Br6 Cu2 Tc1 [R-3, rhombohedral] | r²SCAN+rVV10 | volume 25 Å³/atom
Hf<sub>0.762</sub>Cr<sub>0.238</sub>Se<sub>2</sub> [P-3m1, trigonal], random substitutional alloy | r²SCAN+rVV10 | volume 24 Å³/atom
SrRh [R-3m] | r²SCAN+rVV10 | volume 32 Å³/atom
Ni<sub>0.25</sub>Mg<sub>0.75</sub>PdF<sub>6</sub> [R-3, rhombohedral], random substitutional alloy | r²SCAN+U | volume 12 Å³/atom
Ta3 Te4 [C2/m, monoclinic] | r²SCAN | volume 24 Å³/atom
Ga<sub>0.933</sub>Au<sub>0.067</sub>Sb [F-43m, cubic], random substitutional alloy | r²SCAN+rVV10 (remark: Its Au was calculated without spin, though such an ion may have a moment. In our three tests the state with spin was the lower, so these values may be a wrong state's) | volume 28 Å³/atom
LaTi<sub>0.25</sub>Y<sub>0.75</sub>O<sub>3</sub> [Pnma, orthorhombic], random substitutional alloy | r²SCAN+U | volume 15 Å³/atom
BiNi2Te2 [R-3m] | r²SCAN+rVV10 | volume 22 Å³/atom
monoclinic gadolinium oxide | r²SCAN | volume 14 Å³/atom [experimental value: Gd2O3 (Ia-3): volume 15.70 Å³/atom (diffraction)]
Ge2 Ni1 Y1 [Cmcm, orthorhombic] | r²SCAN | volume 18 Å³/atom
TbHoO2Br2 [P4mm] | r²SCAN+rVV10 | volume 20 Å³/atom
(Ga<sub>0.75</sub>Rh<sub>0.25</sub>)<sub>2</sub>Se<sub>3</sub> [Cc, monoclinic], random substitutional alloy | r²SCAN (remark: The cell didn't keep the structure that is given, since its atoms moved up to 1.0 Å from their sites, so its values are those of a distorted form) | volume 25 Å³/atom
tetragonal lanthanum oxyfluoride [P4/nmm, tetragonal] | r²SCAN | volume 16 Å³/atom [experimental value: volume 16.32 Å³/atom (diffraction)]
Cd0.625Rh0.375Se [P63mc], random alloy | r²SCAN+rVV10 (remark: The cell didn't keep the structure that is given, since its atoms moved up to 0.9 Å from their sites, so its values are those of a distorted form) | volume 24 Å³/atom
Co2Mn0.75Ti0.25Sn [Fm-3m], random alloy | r²SCAN | volume 13 Å³/atom
As1 Te2 Ti2 [R-3m, rhombohedral] | r²SCAN+rVV10 | volume 23 Å³/atom